{"formula": "Sn5Ge11", "sg": "Pm", "xc": "r2SCAN", "a-axis length [Å]": 7.313, "length of lattice vector b [Å]": 4.213, "c-axis lattice parameter [Å]": 13.82}
{"formula": "Ga8PAs7", "sg": "#146", "case": "Si atom occupying a Ga lattice site (site 2 of 4), substitution level 1/16", "xc": "r2SCAN", "a-axis length [Å]": 9.812, "c-axis lattice parameter [Å]": 11.96, "average of the 4 shortest interatomic distances from the doping site [Å]": 2.454, "change in average atomic volume [%]": 0.023}
{"formula": "LaY5N6", "sg": "#12", "xc": "r2SCAN", "a-axis length [Å]": 6.088, "length of lattice vector b [Å]": 10.55, "c-axis lattice parameter [Å]": 6.080}
{"formula": "In7GaAs5Sb3", "sg": "#160", "xc": "r2SCAN", "a-axis length [Å]": 4.401, "c-axis lattice parameter [Å]": 86.39}
{"formula": "BaNi3Zn2", "sg": "#191", "case": "Ga atom occupying a Zn lattice site, 25% Ga doping", "xc": "r2SCAN", "a-axis length [Å]": 5.455, "c-axis lattice parameter [Å]": 3.786, "average of the 6 shortest interatomic distances from the doping site [Å]": 2.446, "change in average atomic volume [%]": 0.495}
{"formula": "Rb2MnCu2Te4", "sg": "#12", "xc": "r2SCAN", "a-axis length [Å]": 13.80, "length of lattice vector b [Å]": 4.110, "c-axis lattice parameter [Å]": 10.57, "density ρ [g/cm^3]": 5.201, "mean nearest-neighbour distance [Å]": 2.847, "β (conventional cell) [degrees]": 113.2}
{"formula": "Ge2HfTiO6", "sg": "#160", "xc": "r2SCAN", "a-axis length [Å]": 5.633, "c-axis lattice parameter [Å]": 14.32}
{"formula": "Ti3ZnC2 MAX phase", "measured": "a = 3.094, c = 18.721 Å (powder XRD)", "xc": "r2SCAN", "a-axis length [Å]": 3.064, "c-axis lattice parameter [Å]": 18.51}
{"formula": "Lu2SnCl2", "sg": "#164", "xc": "r²SCAN+D3(BJ)", "a-axis length [Å]": 4.103, "c-axis lattice parameter [Å]": 9.151, "density ρ [g/cm^3]": 6.715, "mean nearest-neighbour distance [Å]": 2.815, "mean interlayer spacing ⟨d⟩ [Å]": 9.151}
{"formula": "TiSnSe4", "sg": "P-3m1", "case": "Sb substituting for Ti, 1 in 6", "xc": "r²SCAN+D3(BJ)", "a-axis length [Å]": 3.735, "c-axis lattice parameter [Å]": 24.40, "average of the 6 shortest interatomic distances from the doping site [Å]": 2.731, "change in average atomic volume [%]": 1.510}
{"formula": "Si2GeSn", "sg": "P-3m1", "xc": "r2SCAN", "a-axis length [Å]": 4.080, "c-axis lattice parameter [Å]": 13.43}
{"formula": "AlB2-type VB2", "case": "Li atom occupying a vanadium lattice site, substitution level 1/8", "xc": "PBEsol", "a-axis length [Å]": 2.977, "c-axis lattice parameter [Å]": 2.996, "average of the 12 shortest interatomic distances from the doping site [Å]": 2.271, "change in average atomic volume [%]": -0.168}